Computed values

When TiMo3N4 (P-3m1) is calculated with HSE, the bulk modulus is 372 GPa. We ran r²SCAN on rutile SnO2 (uniaxially strained by +3.6% along [001]) and found that its mean transverse strain is -1.226 %. When Sc6NiPd2Zn3 (Cmmm) is calculated with PET-OMat-S (machine-learned potential), the transverse speed of sound in a polycrystal is 2.678 km/s and the elastic Debye temperature is 338.9 K. When Mg4IrPtAl2 (P-6m2) is calculated with HSE (remark: doubtful: it includes the strain energy of another functional's geometry), the formation energy is -0.69 eV/atom. We ran r²SCAN on Mg2CaBN3 (P63/mmc) (-1.5% biaxial strain in the (0001) plane) (remark: without LO-TO splitting) and found that its highest zone-center phonon frequency is 1799 cm-1. When Sc3InYN5 (Imm2) is calculated with LDA (remark: doubtful: it includes the strain energy of another functional's geometry), the formation energy is -1.76 eV/atom. When ilmenite CoTiO3 is calculated with GGA-PBEsol, the formation energy is -2.14 eV/atom. In the lab, CoTiO3 (R-3) shows a formation enthalpy of -1207.5 kJ/mol, or -2.503 eV/atom (trigonal, 298 K). When InAuZrCl6 (P3m1) is calculated with DD-r2SCANH, the calculated band gap is 4.11 eV. When KZrPO5 (C2/c) (using the AgZrPO5 cell parameters) is calculated with r²SCAN, the mean electronic relative permittivity is 3.238 and the long-wavelength refractive index (mean over directions) is 1.799. When MgBiAsO4 (Cm) is calculated with r2SCAN+D3(BJ)-ATM, the mean electronic relative permittivity is 4.506 and the long-wavelength refractive index (mean over directions) is 2.123. We ran GGA-PBEsol on LaZrNO2 (I212121) and found that its volume is 13.9 Å³/atom. We ran r²SCAN on Mn2CoAl (F-43m) (+3% (110) biaxial strain, out-of-plane dimension fixed) (remark: doubtful: the run may have ended in a false, metastable or unconverged electronic or spin state; without LO-TO splitting) and found that its highest zone-center phonon frequency is 320 cm-1. We ran r²SCAN on Hf4AuSiC2 (P-6m2) (on the lattice of Ta4AuSiC2) and found that its density of states within about 0.2 eV of the Fermi level is 0.392 states/eV per atom. We ran LDA (VWN) on tetragonal BaNi2P4 and found that its density of states within about 0.2 eV of the Fermi level is 0.410 states/eV per atom. When Pt2B (P4/mmm) is calculated with r²SCAN, the density is 17.14 g/cm³, the mean distance to the nearest neighbour is 2.328 Å, the lattice constant a is 3.799 Å, the lattice constant c is 2.692 Å and the mean distance from the Pt site to its 15 nearest neighbours is 2.963 Å. We ran SevenNet-0 (machine-learned potential) on MnWV4 (I-4m2) and found that its volume is 13.7 Å³/atom. We ran GGA-PBEsol on In2BNP2 (Cm) (remark: without LO-TO splitting) and found that its highest zone-center phonon frequency is 934 cm-1. We ran mTASK on SrZnAsI (R-3m) and found that its hole mass (harmonic mean over directions) is 0.359 m_e. When Cs2O8IBr (I-4m2) (+1.5% biaxial strain in the (001) plane) is calculated with r²SCAN, the volume is 21.6 Å³/atom. We ran GGA-PBEsol on Li3TaO4 (C2/m) (-1% biaxial strain in the (001) plane) and found that its volume is 9.1 Å³/atom. Measurements on unstrained Li3TaO4 (C2/c) find a volume of 9.43 Å³/atom (293 K, diffraction). When Ga3AlN2P2 (R3m) is calculated with r²SCAN, the density of states within about 0.2 eV of the Fermi level is 0.059 states/eV per atom. We ran HSE on NbPd2Sn (Fm-3m) and found that its density of states within about 0.2 eV of the Fermi level is 0.430 states/eV per atom and its mean Fermi velocity is 5.635 10⁵ m/s. We ran GGA-PBEsol on BaTiP2O8 (P-3m1) and found that its lowest optical phonon at the zone centre (negative if imaginary) is -79.52 cm⁻¹, its mean electronic relative permittivity is 3.718, its long-wavelength refractive index (mean over directions) is 1.928 and its birefringence (extraordinary less ordinary index) is -0.082. We ran PET-MAD-S 1.6 (machine-learned potential) on Na2LiTlI4 (Cmmm) ((010) plane strained biaxially by +0.5%) and found that its volume is 34.3 Å³/atom.